First-principles data

Formula  Space group  System  Theory  Remark  Result  experiment
ordered Na₀.₅Li₀.₅Sn₂As₂  P2/m  -1.6% biaxial strain in the (001) plane  SCAN  -  density of states within about 0.2 eV of the Fermi energy 0.254 states/eV per atom  -
CuCd4As3  P-6m2  -  GGA-PBEsol  -  density ρ 7.206 g/cm3; avg. NN distance r_NN 2.727 Å; a-axis length 4.706 Å; unit-cell edge length c 8.866 Å; average first-shell bond length around the Cd site 2.904 Å  -
pilsenite (Bi4Te3)  R-3m  -  DFT-LDA  -  V/N 33.1 Å^3/atom  volume = 34.22 Å³/atom (diffraction)
ordered ZrTe₀.₅SSe₀.₅  -  two-dimensional (2D) nanosheet  MS2  doubtful  electron work function 5.15 eV  -
CaCdCl₄  P2/m  -  PBE+D3(BJ)  -  lowest zone-center optical phonon frequency (negative if imaginary) 52.91 cm⁻¹; direction-averaged optical dielectric constant 3.126; directionally averaged long-wavelength refractive index 1.768  -
Fe₂CoNi₅  P4/mmm  -  GGA-PBE  -  density of states within about 0.2 eV of the Fermi energy 0.598 states/eV per atom; spin polarization P close to the Fermi level -49.78 %; maximum site-projected spin moment 2.768 μB  -
CsCuVN₂  P4̄m2  -  DFT-LDA  -  density of states within about 0.2 eV of the Fermi energy 0.472 states/eV per atom; maximum site-projected spin moment 0.001 μB; spin polarization P close to the Fermi level -1.44 %  -
Ta₅C₃  P6₃/mcm  -  PET-OMat-S (machine-learned potential)  without LO-TO splitting  highest phonon wavenumber at q = 0 (without LO–TO splitting) 541 cm⁻¹  -
demicheleite-(Cl) (bismuth sulfochloride)  Pnma  +1% biaxial strain in the (001) plane  r2SCAN+D3(BJ)  -  a-axis length 7.887 Å; lattice parameter b 4.028 Å; unit-cell edge length c 9.770 Å; density ρ 5.917 g/cm3; avg. NN distance r_NN 2.708 Å; shortest bond length from Cl to its first coordination sphere 2.904 Å  BiSCl (Pnma): a = 7.75, b = 3.994, c = 9.976 Å (powder X-ray diffraction, on the paper's own axes); unstrained BiSCl (Pnma): density = 6.04 g/cm³ (298 K, X-ray)
ordered Hf₀.₅Ti₀.₅Ge₀.₅Si₁.₅  C2  -  PET-OMat-S (machine-learned potential)  -  formation enthalpy -0.45 eV atom⁻¹  -
ordered W₀.₅Mo₀.₅S₀.₅Te₁.₅  P3m1  +2% uniaxial strain along [11-20]  mBJ  -  hole conductivity effective mass (directional harmonic mean) 0.974 m_e  -
α-Ga2O3  R-3c  +1.5% shear strain between [0001] and [1-100]  GFN1-xTB (tight binding)  -  strain energy E_s 0.053 meV/atom; σ_shear 0.105 GPa  -
GaAl₂N₃  Immm  -1% biaxial strain in the (001) plane  PBE+D3(BJ)  -  theoretical lowest direct band-gap energy E_dir 2.672 eV  GaAl2N3 (alloy, P63mc): band gap = 4.87 eV (film, optical transmittance and reflectance)
PtSSe  -  two-dimensional (2D) nanosheet  HSE03  doubtful  ionization potential 6.86 eV  -
CsCl-type PdMn  -  -  GGA-PBE  doubtful  density of states within about 0.4 eV of the Fermi energy 0.593 states/eV per atom  -
ordered TiCl₁.₅Br₁.₅  -  two-dimensional (2D) nanosheet, +2% biaxial strain in its plane  PET-OMat-S (machine-learned potential)  -  strain energy E_s 2.199 meV/atom; mean in-plane 2D stress (positive = tensile) 0.374 N/m  -